Simulation summary

Q: What does DFT-r2SCAN give for InGaPSb [R3m]?
A: The volume is 27.4 Å³/atom.

Q: What does DFT-HSE06 give for AcScTeO₆ [P312] (+2% axial strain in the [0001] direction)?
A: The volume is 14.8 Å³/atom.

Q: What does PET-OMat-S (machine-learned potential) give for LaCu₄In [F4̄3m]?
A: The volume is 17.0 Å³/atom.

Q: What does rev-vdW-DF2 give for OsB [I4₁md]?
A: The volume is 10.4 Å³/atom.

Q: What does DFT-PBEsol give for Ti₂W₂C₃ [C2/m]?
A: The volume is 11.0 Å³/atom.

Q: What does rSCAN give for LaLuS₂ [R3m]?
A: The volume is 22.7 Å³/atom.

Task: estimate the EAM (force field) result for CoNiCu₁₀ [C2/m].
Answer: volume 11.7 Å³/atom

Task: estimate the rVV10 result for PtMnTe₄ [P2/m] (remark: not the ground state).
Answer: volume 26.8 Å³/atom

Task: estimate the r2SCAN+rVV10 result for Ra₂YMoO₆ [Fm3̄m] ((001) in-plane biaxial strain of -1.5%).
Answer: volume 14.7 Å³/atom

Q: What does DFT-HSE06 give for CaScCu₂Si₂ [P3̄m1]?
A: The volume is 17.8 Å³/atom.

Task: estimate the DFT-PBEsol result for NbWTiO₉ [P3m1] (remark: doubtful: the cell isn't fully relaxed).
Answer: volume 14.3 Å³/atom

Task: estimate the SevenNet-l3i5 (machine-learned potential) result for cubic CsO4Cl [F-43m].
Answer: volume 22.0 Å³/atom
Experimentally, CsO4Cl (F-43m) has a volume of 21.01 Å³/atom (diffraction).

Q: What does HSEsol give for SnSi3 [Pmmn]?
A: The volume is 22.9 Å³/atom.

Task: estimate the DFT-HSE06 result for Hf3TiC2N2 [P4/mmm].
Answer: volume 11.5 Å³/atom

Task: estimate the MACE-MPA-0 (machine-learned potential) result for PdCu₆Zn [P4/mmm].
Answer: volume 12.7 Å³/atom

Task: estimate the DFT-HSE06 result for Sc6CuP2 [P-62m].
Answer: volume 19.3 Å³/atom

Task: estimate the r2SCAN-L result for AlVO4 [F-43m] (-1% biaxial strain in the (001) plane).
Answer: volume 20.9 Å³/atom

Task: estimate the DFT (LDA) result for Pb₂CdSeTe₂ [Imm2].
Answer: volume 28.5 Å³/atom

Q: What does DFT (LDA) give for Ta₂O₅ [Cmmm]?
A: The volume is 13.5 Å³/atom.
Experimentally, Ta2O5 (Pmmm) has a volume of 12.73 Å³/atom (diffraction).

Q: What does DFT (LDA) give for Sc₃ZnAl₂ [P4/mmm] ((110) in-plane biaxial strain of -1.5%)?
A: The volume is 17.4 Å³/atom.

Q: What does PET-MAD-S 1.6 (machine-learned potential) give for MgHfF₆ [R3̄]?
A: The volume is 15.7 Å³/atom.

Task: estimate the PET-MAD-S 1.6 (machine-learned potential) result for B₄PAsSb₂ [Pmm2] (P = 2 GPa).
Answer: volume 15.0 Å³/atom

Task: estimate the DFT-r2SCAN result for MnPd₂Ga [Fm3̄m].
Answer: volume 14.6 Å³/atom

Task: estimate the PET-OMat-S (machine-learned potential) result for Na3Sr3AsSb2 [P-62m].
Answer: volume 31.0 Å³/atom

Q: What does DFT-HSE06 give for TiIr [Cmmm] ((001) in-plane biaxial strain of +1.5%)?
A: The volume is 15.1 Å³/atom.
When unstrained TiIr (P4/mmm) is measured, the volume is 14.74 Å³/atom (diffraction).

Task: estimate the DFT-r2SCAN result for LaYSc₂Au₄Ga₄ [C2/m].
Answer: volume 20.3 Å³/atom

Q: What does r2SCAN+D3(BJ) give for MgBiSbF₈ [Cm]?
A: The volume is 14.0 Å³/atom.

Task: estimate the DFT-PBEsol result for In₂Al₂P₃Bi [Amm2].
Answer: volume 25.4 Å³/atom

Task: estimate the PET-MAD-S 1.6+D3(BJ) (machine-learned potential) result for NaCu₂PSe₄ [I4̄2m].
Answer: volume 21.8 Å³/atom

Task: estimate the GFN1-xTB (tight binding) result for In₅GaP₅As [P3m1].
Answer: volume 26.0 Å³/atom

Q: What does DFT (LDA) give for NaLi2Sb [Fm-3m]?
A: The volume is 18.3 Å³/atom.

Q: What does DFT-HSE06 give for ScZrZn [P4/nmm]?
A: The volume is 20.8 Å³/atom.